Calculated properties

Task: estimate the DFT-PBEsol result for NaLi2Lu3S6 (C2/m).
Answer: static dielectric constant 17.7

Task: estimate the DFT-PBEsol result for Rb2TlInO4 (No. 10) ((010)-plane biaxial strain: +1%).
Answer: static dielectric constant 13.4

Task: estimate the DFT-PBEsol result for Sr2ScNbO6 (No. 12) (+2.4% [001]/[010] shear strain).
Answer: static dielectric constant 43.0

Task: estimate the DFT-PBEsol result for ZnAt2 (No. 122).
Answer: static dielectric constant 8.2

Q: What does PBEsol+U give for 2H-ZnS (+2.25% [0001]/[1-100] shear strain)?
A: The static dielectric constant is 8.3.
As measured, unstrained ZnS (F-43m) has a static permittivity of 8.9 (300 K, oscillator fit to infrared reflectivity).

Q: What does DFT-r2SCAN give for MgTa2O6 (P42/mnm) (+1.5% biaxial strain in the (001) plane)?
A: The static dielectric constant is 33.5.
When unstrained MgTa2O6 (P42/mnm) is measured, the static permittivity is 28 (ceramic, 298 K).

Task: estimate the DFT-r2SCAN result for CdZn3W4O16 (P2) (-1% biaxial strain in the (100) plane).
Answer: static dielectric constant 17.0

Task: estimate the DFT-PBEsol result for Mg5S2Te3 (No. 119) (+5.4% [110]/[001] shear strain).
Answer: static dielectric constant 8.1

Q: What does r²SCAN+D4 give for RaInO6I (No. 149)?
A: The static dielectric constant is 9.3.

Task: estimate the DFT-r2SCAN result for Sr2AlNbO6 (I4/m) (remark: doubtful).
Answer: static dielectric constant 25.6
In the lab, Sr2AlNbO6 (Fm-3m) shows a static permittivity of 25 (ceramic, microwave frequency).

Task: estimate the DFT-r2SCAN result for CaGa2Sb2O7 (No. 155).
Answer: static dielectric constant 14.8

Task: estimate the DFT-PBEsol result for Sr4Sb2O (No. 107) (ε_[001] = +1%, uniaxial) (remark: doubtful).
Answer: static dielectric constant 21.4

Q: What does DFT-r2SCAN give for MgSnN2 (No. 8) (remark: doubtful)?
A: The static dielectric constant is 10.1.

Q: What does DFT-PBEsol give for CdAu2GeS2Se2 (No. 5) (remark: doubtful)?
A: The static dielectric constant is 10.1.

Task: estimate the DFT-r2SCAN result for Rb2HSeI (P21/m).
Answer: static dielectric constant 5.3

Q: What does DFT-r2SCAN give for Na3Ag2AuF6 (C2/m)?
A: The static dielectric constant is 5.4.